| crystal | symmetry | case | functional | remark | result | measured |
|---|---|---|---|---|---|---|
| hexagonal VHf2B6 | #191 | - | r2SCAN | - | density 9.435 g/cm³; mean distance to the nearest neighbour 1.986 Å; lattice constant a 5.343 Å; lattice constant c 3.366 Å; mean distance from the V site to its 12 nearest neighbours 2.430 Å | - |
| tetragonal ordered Sr0.5Ca0.5Ni4Sn2 | #97 | +0.8% (110) biaxial strain | TPSS | - | density of states within about 0.4 eV of the Fermi level 0.732 states/eV per atom | - |
| tetragonal Al4Ti2Y | #139 | - | SOGGA | - | density of states within about 0.2 eV of the Fermi level 1.026 states/eV per atom | - |
| orthorhombic MnCa2GeSi2 | #70 | - | PBE | - | net moment 0.58 μB per atom | - |
| Sn2TiO4 | P42/mbc | - | GLLB-SC | - | calculated smallest direct gap 1.952 eV | optical gap 1.5 eV (roughly, the onset of the photovoltage, at an unstated temperature, by surface photovoltage spectroscopy, on a powder) |
| rhombohedral NbBi2KO6 | #146 | - | MACE-MPA-0 (machine-learned potential) | without LO-TO splitting | top optical phonon 641 cm⁻¹ | - |
| rhombohedral RhFeLa2O6 | #148 | - | r2SCAN | - | density 7.239 g/cm³; mean distance to the nearest neighbour 2.078 Å; lattice constant a 5.647 Å; lattice constant c 13.27 Å; mean distance from the Rh site to its 6 nearest neighbours 2.039 Å | - |
| orthorhombic ordered CaMg0.25Zn0.75Ge | #44 | constrained to the Ba4MgZn3Ge4 lattice | PBEsol | - | density of states within about 0.4 eV of the Fermi level 0.326 states/eV per atom | - |
| monoclinic ordered AgAlS1.5Te0.5 | #5 | ε = +1.6% along [001], all other strain components zero | PBEsol | - | mean electron mass 0.18 electron masses | - |
| tetragonal InZn2FeN | #123 | - | AM05 | not the ground state | volume 13.7 Å³ per atom | - |
| FePdMg2N | P4/mmm | - | PBEsol | - | energy of formation -0.45 eV per atom | - |
| FeGe2 | I4/mcm | +1.5% shear strain between [110] and [001] | PBEsol | - | net moment 0.36 μB per atom | - |